Simulation summary

| Crystal | Space group | Functional | Calculated band gap Eg [eV] | expt. |
|---|---|---|---|---|
| AlNi4O8 | P-1 | r2SCAN+U | 0.09 | - |
| ZnIrMn | I4mm | DFT (r2SCAN) | 0.00 | - |
| HfSeS | P3m1 | hybrid DFT (HSE06) | 1.43 | - |
| Cd2BiNaSe4 | P-3m1 | hybrid DFT (HSE06) | 1.67 | - |
| Cs4Zn7Te5O24 | P312 | hybrid DFT (HSE06) | 3.41 | - |
| Zn4BaSiP2 | P4/mmm | hybrid DFT (HSE06) | 0.00 | - |
| Al4Ni3Sc4Si4 | I4/mmm | DFT (PBE) | 0.00 | - |
| RbCdTl2P3 | P42/mmc | hybrid DFT (HSE06) | 0.00 | - |
| Ac2SrS4 | Cmcm | hybrid DFT (HSE06) | 2.75 | - |
| Li4P4O8N4H4·4H2O | P-1 | DFT (r2SCAN) | 5.25 | - |
| SiH3(OH) | Cc | hybrid DFT (HSE06) | 6.75 | - |
| Na2CaO2 | Cc | DFT (r2SCAN) | 3.06 | - |
| TiGeSiO6 | Ima2 | hybrid DFT (HSE06) | 6.06 | - |
| stibnite Sb2S3 | Pnma | DD-RSH-CAM with spin-orbit coupling | 1.74 | band gap 1.7 eV (orthorhombic stibnite, single crystal, optical absorption) |
| MnKO2 | Pmn2_1 | PBE0 | 4.64 | - |
| TaAu2CsSe4 | P2 | hybrid DFT (HSE06) | 1.82 | - |
| RbTl2TaS4 | I-42m | hybrid DFT (HSE06) | 3.36 | - |
| K2RbAs | Fm-3m | hybrid DFT (HSE06) | 1.33 | - |
| Bi4Zn2Y3Na | P6_3/mmc | DFT (r2SCAN) | 0.00 | - |
| Be2NaKF6 | C2/c | DFT (r2SCAN) | 8.27 | - |
| BaBiF6 | P1 | hybrid DFT (HSE06) | 2.55 | - |
| CuZn4As3 | Cm | hybrid DFT (HSE06) | 0.21 | - |
| Al2MgSiAs4 | I-4 | hybrid DFT (HSE06) | 1.80 | - |
| Ag2TlAsS4 | I222 | hybrid DFT (HSE06) | 1.58 | - |
| Be7FeMn4 | P-3m1 | hybrid DFT (HSE06) | 0.00 | - |
| ZrHf2O6 | P4_2/nmc | hybrid DFT (HSE06) | 6.03 | - |
| TlGeI3 | R3c | hybrid DFT (HSE06) | 1.99 | - |
| Rb2BrCl | R-3m | r2SCAN+rVV10 | 5.01 | - |
| PtTl2Se2 | Pbam | r2SCAN+rVV10 | 0.00 | - |
| MoN2Cl4 | I4/m | r2SCAN+U+rVV10 | 1.27 | - |
| CoSO4F | C2/c | r2SCAN+U | 1.31 | - |
| ScLiSi2O6 | C2/c | an optimally tuned hybrid | 8.97 | - |